DFT results

Experimentally, UPt2Si2 (P4/nmm) has a volume of 17.07 Å³/atom (diffraction). With r²SCAN, we obtain for UPt$_{2}$Si$_{2}$ (P4/nmm) an average volume per atom of 17.5 A^3/atom.